According to DFT-r2SCAN, Sc3SbIn2F14 (space group Imm2) (at 10 GPa) has an a-axis length of 6.495 Å, a b of 8.058 Å, a lattice constant c of 10.44 Å, a ρ of 4.571 g/cc, an average nearest-neighbor distance of 2.104 Å and a minimum first-shell distance around F of 1.955 Å. At the DFT-PBEsol level, LaY3Ge2Mo2O16 (space group C2) (+1.5% equibiaxial strain in (010)) shows a volume of 12 Å3/atom. At the DFT-PBEsol level, Cu2HgPbSeTe3 (space group Cm) shows a theoretical band gap of 0.0 eV. According to DFT (LDA), RbMgInTe2 (space group Cmme) has an enthalpy of formation of -0.6 eV per atom. At the DFT-HSE06 level, Ni4SnSb (space group P4mm) (+4.5% shear strain between [001] and [110]) shows a theoretical band gap of 0.0 eV. At the GAM level, Na2H4InO4F (space group P4/nmm) shows a me* of 0.54 m₀. According to DFT-HSE06, Pt8Ni (space group I4/mmm) has a D(E) averaged from about 0.2 eV below to about 0.2 eV above EF of 0.604 states/eV per atom, a DOS spin polarization near EF of -8.36 % and a largest local spin magnetic moment μ_spin of 1.458 μ_B. According to SCAN+rVV10, ScNbO4 (space group P-4m2) has a volume of 10 Å3/atom. At the mBJ level, Hg3ZnS4 (space group Amm2) (Ima2 configuration) shows a theoretical band gap of 1.1 eV. According to MACE-MPA-0 (machine-learned potential), Cd2Hg2SeTe3 (space group Amm2) has a polycrystalline shear modulus in the Voigt-Reuss-Hill approximation of 13.20 GPa, an E_Hill of 35.19 GPa, an isotropic Poisson ratio (VRH) of 0.333, an isotropic aggregate VP of 2.872 km s⁻¹, a speed of sound (shear waves, polycrystal) of 1.436 km s⁻¹ and a θD from elastic constants of 146.2 K. According to BEEF-vdW, Nb3W3Mo2 (space group Cmm2) (+3% [100] uniaxial strain) has a D(E) averaged from about 0.2 eV below to about 0.2 eV above EF of 0.602 states/eV per atom. According to DFT-r2SCAN, Fe2Co4AlZn (space group P4/nmm) has an enthalpy of formation of -0.2 eV per atom. According to SevenNet-0 (machine-learned potential), ScPtAuCu (space group Pmmm) (+1.5% equibiaxial strain in (001)) has a volume of 16 Å3/atom. According to DFT-r2SCAN, Np2Rh2In (space group P4/mbm) has a D(E) averaged from about 0.2 eV below to about 0.2 eV above EF of 0.982 states/eV per atom, a DOS spin polarization near EF of 44.49 % and a largest local spin magnetic moment μ_spin of 3.569 μ_B. At the WC level, Nb5Pb (space group Cmmm) shows a D(E) averaged from about 0.2 eV below to about 0.2 eV above EF of 0.873 states/eV per atom. At the DFT-r2SCAN level, K4InBrCl4 (space group Cm) shows a theoretical band gap of 3.5 eV. At the HLE17 level, BiNS2F6 (space group Cmmm) (remark: doubtful) shows a hole effective mass (harmonic mean over directions) of 6.512 m₀. According to DFT-r2SCAN, Lu2Si2S7 (space group C2/m) has a bulk elastic modulus of 66 GPa. According to DFT-r2SCAN, YRu (space group P63/mmc) has a D(E) averaged from about 0.2 eV below to about 0.2 eV above EF of 0.399 states/eV per atom and an average Fermi velocity of 6.861 10⁵ m/s. According to DFT-PBEsol, In7PAs4Sb2 (space group R3m) has a bulk elastic modulus of 52 GPa. At the MACE-MPA-0 (machine-learned potential) level, Ag4CuIn3 (space group P3m1) shows an enthalpy of formation of 0.1 eV per atom. According to WC, SrPbGe2O6 (space group Fm-3m) has a volume of 11 Å3/atom. According to BEEF-vdW, Mn3Sn (space group Pm-3n) (remark: not the ground state) has a volume of 16 Å3/atom. When Mn3Sn (P63/mmc) is measured, the volume is 15.77 Å³/atom (diffraction). At the DFT-PBEsol level, MgSc3Ru6Ni2 (space group R3m) shows an enthalpy of formation of -0.3 eV per atom. At the DFT (LDA) level, Ga2AlAsN2 (space group C2221) (remark: doubtful: it includes the strain energy of another functional's geometry) shows an enthalpy of formation of -0.5 eV per atom. At the DFT-r2SCAN level, NaGaS2 (space group I-42d) shows a volume of 23 Å3/atom. According to PET-OMat-S (machine-learned potential), CaFeN3 (space group Cmcm) has an enthalpy of formation of -0.4 eV per atom. According to SCAN, β-SnS (-0.8% [010] uniaxial strain) has an E_onset (α = 10 μm⁻¹) of 1.407 eV, a R(589 nm) of 50.65 %, a RI at 589 nm of 5.247, an extinction coefficient at 589 nm of 1.871, a RI at 193 nm of 1.258 and an extinction coefficient at 193 nm of 2.147. Measurements on unstrained SnS (orthorhombic) find a refractive index of 3.6 (single crystal, infrared, extrapolated to zero wavelength, excluding lattice and free-carrier parts, infrared reflection). At the optB88-vdW+U+SOC level, Ba2UAu2S5 (space group C2/m) shows a me* of 0.40 m₀. According to vdW-DF2, cubic Laves phase YCo2 has a volume of 16 Å3/atom. In experiments on it, the volume is 15.65 Å³/atom (diffraction). According to HSE12, LiAgC2 (space group P-6m2) (-3% equibiaxial strain in (0001)) has a theoretical band gap of 2.5 eV. At the DFT (LDA) level, Y2SnTe4 (space group Cm) (remark: doubtful) shows a hole effective mass (harmonic mean over directions) of 1.219 m₀.